Calculated properties

Within r2SCAN, NiAs-type IrSn (P63/mmc) (+0.5% biaxial strain in the (11-20) plane) (remark: without LO-TO splitting) is found to have a top optical phonon of 171 cm-1.
Within PBEsol, As2LaRu (R-3m, rhombohedral) (remark: without LO-TO splitting) is found to have a top optical phonon of 226 cm-1.
Within BEEF-vdW, CuAu-ordered CuInS2 (P-4m2) (-1.5% biaxial strain in the (110) plane) (remark: without LO-TO splitting) is found to have a top optical phonon of 286 cm-1. When unstrained CuInS2 (I-42d) is measured, the highest zone-centre phonon is 328 cm⁻¹ (infrared spectroscopy).
Within PET-OMat-S (machine-learned potential), Nb2Ti6VZn3 (Cmmm, orthorhombic) (-2.4% biaxial strain in the (001) plane) (remark: without LO-TO splitting) is found to have a top optical phonon of 262 cm-1.
Within r2SCAN, MgSSeZn (P-4m2, tetragonal) (remark: without LO-TO splitting) is found to have a top optical phonon of 385 cm-1.
Within PBEsol, BeSn4SSe4 (R3m) (on the lattice of BeZn4SSe4) (remark: without LO-TO splitting) is found to have a top optical phonon of 398 cm-1.
trigonal Mg3Sb2 (+0.5% uniaxial strain along [0001]) was studied in PBEsol (remark: without LO-TO splitting), where its top optical phonon equals 245 cm-1.
Be2Cd3Se5 (R3m, rhombohedral) (on the lattice of Be2Zn3Se5) was studied in HSE06 (remark: without LO-TO splitting), where its top optical phonon equals 636 cm-1.